Computed values

PBEsol gives FeMnO3 (P2_1/m) (at 4 gigapascals) a V/N of 9.8 Å³/atom. LC-ωPBE gives Sr2SnO4 (P4_2/ncm) (+2.4% isotropic strain within the (001) plane) a computed band-gap energy of 9.80 eV. Measurements on unstrained Sr2SnO4 (Cmce) find an optical gap of 4.6 eV (roughly, at an unstated temperature, by optical absorption). MACE-MPA-0 (machine-learned potential) gives BaCrS2 (P4/nmm) (-1.5% isotropic strain within the (001) plane) an elastic strain energy of 4.472 meV per atom and an average in-plane stress (tensile positive) of -1.991 GPa. r²SCAN gives CuCo3Ni2 (Amm2) a magnetic moment per atom of 1.17 Bohr magnetons per atom. rev-vdW-DF2 gives ZrHfS3Se (Cm) a computed band-gap energy of 0.47 eV. r²SCAN predicts that TaFe2Al (P4/mmm) has a V/N of 12.8 Å³/atom. LDA predicts that Au7Al3 (C2/m) has a computed band-gap energy of 0.00 eV. GAM predicts that Ti3TaIn2C2 (P3m1) has a ΔHf of -0.33 eV/atom. BEEF-vdW gives Nb3VSe10 (Pm) (+2% biaxial strain in (001), no Poisson relaxation) an elastic strain energy of 5.056 meV per atom and an average in-plane stress (tensile positive) of 1.411 GPa. HSE06 gives MgCd2Hg2Se5 (I-4m2) a computed band-gap energy of 0.97 eV. MACE-MPA-0 (machine-learned potential) gives WCo3Al2 (P4/mmm) (remark: without LO-TO splitting) an ω_max(Γ) of 336 cm-1. PET-OMAD-S (machine-learned potential) gives ordered Sn0.25Ge0.75S (Pmmm) a V/N of 20.2 Å³/atom. r2SCAN-L gives Co2NiCu2 (R-3m) (remark: doubtful: it includes the strain energy of another functional's geometry) a ΔHf of 0.07 eV/atom. r²SCAN predicts that B2 RhAl (-0.75% isotropic strain within the (001) plane) has a V/N of 13.1 Å³/atom. LC-ωPBE gives BaB2HfO6 (R-3) a V/N of 12.9 Å³/atom. When BaB2HfO6 (R3c) is measured, the volume is 13.00 Å³/atom (295 K, diffraction). HSE06 gives Ag3InGa2Se6 (C2/m) (under uniaxial strain of +4.5% in the [100] direction) (remark: doubtful) a computed direct band gap of 0.865 eV.